rutile MoO<sub>2</sub> (001), 4.8-Å-thick slab by PBEsol → work function Φ 2.97 eV [measured: MoO2 (P21/c): work function 5.9 eV (photoemission spectroscopy)]
WC-type MoN (11-20) (P-6m2), 7.2-Å-thick slab by PBE → work function Φ 4.33 eV [measured: MoN (phase not stated): work function 5.33 eV (capacitor top electrode material)]
PbSi<sub>2</sub>Ge<sub>3</sub> (010) (Imm2), 6.1-Å-thick slab by AM05 → work function Φ 4.61 eV
VRuO4 (P21/c), (010) surface, 9.5 Å film by PBE → work function Φ 5.20 eV
PtSSe, As substituting for S in a sheet, 25% As by LDA+SOC (remark: doubtful) → work function Φ 5.82 eV
TiSi, (010) film, about 8 Å thick, with Ta for the outermost Ti by PBE → work function Φ 3.88 eV
AgAl5 (C2/m), (100) surface, 7.0 Å film by PBEsol → work function Φ 4.06 eV
marcasite-type OsSb<sub>2</sub> (100), 8.9-Å-thick slab by PBEsol → work function Φ 4.61 eV
RuCoNiAl (110) (F-43m), 6.1-Å-thick slab by PBEsol → work function Φ 4.90 eV
Ti2CN (R-3m), (11-20) surface, 7.6 Å film by PBE → work function Φ 3.64 eV
AgAu (101) (P4/mmm), 7.0-Å-thick slab by PBEsol → work function Φ 4.94 eV
Zr (001) (Fm-3m), 6.7-Å-thick slab by r²SCAN → work function Φ 3.79 eV [measured: Zr (α, P63/mmc): work function 4.05 eV]
NbWGe<sub>2</sub>Si<sub>2</sub>, (100) film, ~12 Å thick, indexed on the ordered crystal's axes, outermost Ge replaced by Pt by r²SCAN → work function Φ 4.78 eV
W<sub>2</sub>Ga<sub>5</sub> (100) (P4/mbm), 4.5-Å-thick slab by PBE → work function Φ 4.32 eV
Cr3S4-type Co<sub>3</sub>Se<sub>4</sub> (001), 5.3-Å-thick slab by PBEsol → work function Φ 4.97 eV
Co<sub>2</sub>FeAl (110) (P4/mmm), 8.1-Å-thick slab by PBE → work function Φ 4.76 eV
IrTe2 (C2/m), (001) surface, 8.8 Å film by PBEsol → work function Φ 4.54 eV [measured: IrTe2 (P-3m1): work function 5.3 eV (single crystal, (001) face, 298 K, photoemission secondary-electron edge)]
AgCuAu<sub>2</sub>Sn<sub>2</sub> (100) (Immm), 6.1-Å-thick slab by PBE → work function Φ 4.32 eV
hexagonal WSi<sub>2</sub> (0001) (P6<sub>2</sub>22), 6.6-Å-thick slab by PBE → work function Φ 4.36 eV [measured: WSi2 (I4/mmm): work function 4.7 eV (approximate mid-value of reported values)]
MgCuAl<sub>2</sub>, (001) film, ca. 14 Å thick, outermost aluminum exchanged for cadmium by LDA → work function Φ 3.97 eV
orthorhombic InS (Pnnm), (010) surface, 21.4 Å film by PBE → work function Φ 4.29 eV
SnMgTiTe<sub>4</sub> (R3m), sheet, 1-layer-thick film by LDA (remark: doubtful) → work function Φ 5.05 eV
TaRhTe<sub>2</sub>S<sub>2</sub>, sheet by RPBE → work function Φ 4.58 eV
TiTaCAl (11-20) (R3m), 9.2-Å-thick slab by optB88-vdW → work function Φ 3.85 eV